First-principles data

NbSiSb (space group P4/nmm) by r2SCAN+rVV10 → volume 18.1 Å³/atom
RbCu2Br3 (space group Cmcm), compare: mixture by DFT-LDA → volume in LDA 25.18 Å³ per atom, formation energy in LDA -0.760 eV per atom
BiGeTaO6 (space group P-1) by r2SCAN+rVV10 → density 7.98 g/cm³, cohesive energy 5.82 eV/atom
Mn2TiO6 (space group P1) by r2SCAN+rVV10 → net magnetic moment 0.33 μB/atom
TiV2H6 (space group Immm), no spin by r2SCAN meta-GGA → formation energy -0.33 eV/atom
CoRuCl6 (space group R3), double counting: fixed, kelvin: 600 by PBEsol+DMFT at 600 K with a fixed double counting, paramagnetic → paramagnet's largest lasting local moment along one axis by DMFT 2.6 μB
HfCr2 (space group P63/mmc) by r2SCAN meta-GGA → density 10.01 g/cm³, energy above competing phases 105 meV/atom, cohesive energy 4.34 eV/atom, states at Fermi level 0.55 per eV per atom; vs expt.: density 10.2 g/cm³ (C14)
Au2BeGa2 (space group P3m1) by r2SCAN meta-GGA → formation energy -0.06 eV/atom
Gd2Cu2Cd (space group P4/mbm) by r2SCAN meta-GGA → bulk modulus 71 GPa
LiRh4SbAs2 (space group P4/mmm) by r2SCAN meta-GGA → bulk modulus 133 GPa
KCo4S4 (space group I4/mmm) by r2SCAN meta-GGA → density 3.99 g/cm³, cohesive energy 4.05 eV/atom, states at Fermi level 0.40 per eV per atom
NdSBr (space group P21/c) by DFT (PBE) (remark: 4f levels left out) → computed least direct gap 2.71 eV
Pd2IBr3 (space group Cc) by HSE06+D3 → net magnetic moment 0.00 μB/atom
CeNb5O14 (space group P21/m) by r2SCAN meta-GGA → formation energy -2.99 eV/atom
AgAlSiS4 (space group I-4) by HSE06 hybrid DFT → computed least direct gap 4.15 eV
Zn3Fe3O8 (space group R-3m) by r2SCAN+U → formation energy -1.57 eV/atom
SnF2 (space group Fm-3m) by r2SCANh → net magnetic moment 0.00 μB/atom
BaMn2As2 (space group I4/mmm) by r2SCAN meta-GGA → density 5.64 g/cm³, cohesive energy 3.84 eV/atom
PO2Br (space group Cc) by r2SCAN+rVV10 → net magnetic moment 0.00 μB/atom
FeAs3O6 (space group R3c) by r2SCAN+U → formation energy -1.29 eV/atom
Cs3Sr2Br2Cl5 (space group I4/mmm) by r2SCAN0 → formation energy -2.53 eV/atom
CsMnVO4 (space group P1) by r2SCAN+U → volume 20.9 Å³/atom
AlP (space group I-43d) by r2SCAN meta-GGA → formation energy -0.50 eV/atom; vs expt.: AlP (zinc blende, F-43m): formation enthalpy -167 kJ/mol (298 K)
NaBa4Sb3O12 (space group Im-3m) by DFT (PBE) → volume 14.8 Å³/atom; vs expt.: volume 14.18 Å³/atom (298 K, diffraction)